First-principles data

When Ti2Nb3N5 [P-6m2] is calculated with mBEEF, the density of states N(E) averaged over approximately E_F ± 0.2 eV is 0.182 states/eV per atom, the spin polarization near the Fermi level is -40.42 % and the largest atomic spin magnetic moment is 0.761 μB.
When tetragonal ScY3Mg2 [P4/mmm] is calculated with MACE-MPA-0 (machine-learned potential), the cell volume per atom is 28.1 Å^3/atom.
We ran DFT (r2SCAN) on trigonal ordered Sn1.5Si1.5Pb [P3m1] and found that its theoretical density is 5.818 g/cm³, its mean nearest-neighbour distance is 2.641 Å, its unit cell dimension a is 4.400 Å, its c lattice constant is 14.55 Å and its average distance from the Pb site to its 4 nearest neighbors is 2.726 Å.
When NaLiCdI4 [P2/m] is calculated with MACE-MPA-0 (machine-learned potential), the isotropic shear modulus μ (Hill approximation) is 6.82 GPa, the Hill-averaged Young's modulus is 17.56 GPa, the maximum zone-centre vibrational frequency of the computational cell is 216.2 cm^-1, the mixing energy relative to Na2CdI4 and Li2CdI4 in the Cmmm structure is -2.121 meV/atom, the Poisson's ratio (Hill) is 0.287 and the polycrystalline P-wave velocity is 2.287 km s⁻¹.
We ran HSE12s on orthorhombic GaY [Cmcm] and found that its calculated E_gap is 0.00 eV.
When Pb5SSe2Te2 [R-3m] is calculated with DFT (r2SCAN), the cell volume per atom is 30.9 Å^3/atom.
When tetragonal W6AlTa [P4/mmm] is calculated with DFT-PBEsol, the isotropic shear modulus μ (Hill approximation) is 102.8 GPa, the Hill-averaged Young's modulus is 273.9 GPa, the elastic stiffness constant C11 is 424.2 GPa, the elastic stiffness constant C12 is 180.8 GPa, the elastic stiffness constant C13 is 216.3 GPa and the elastic stiffness constant C33 is 385.6 GPa.
We ran DFT (r2SCAN) on rhombohedral ZnMg3STe3 [R3m] and found that its effective mass of electrons is 0.22 m_e.
We ran DFT-PBEsol on monoclinic barium pernitride [C2/c] and found that its cell volume per atom is 17.8 Å^3/atom. When it is measured, the volume is 18.37 Å³/atom (295 K, diffraction).
When ZnAl2TiO6 [R3] is calculated with DSH, the calculated E_gap is 6.47 eV.
When rhombohedral ordered Cd0.4Zn0.6Se [R3m] is calculated with DFT (r2SCAN), the theoretical density is 5.400 g/cm³, the mean nearest-neighbour distance is 2.503 Å, the unit cell dimension a is 4.121 Å, the c lattice constant is 51.17 Å and the average distance from the Cd site to its 4 nearest neighbors is 2.615 Å.
We ran r2SCAN+rVV10 on rhombohedral Ti3N2 [R3m] (in the unit cell of Hf3N2) and found that its density of states N(E) averaged over approximately E_F ± 0.2 eV is 0.745 states/eV per atom.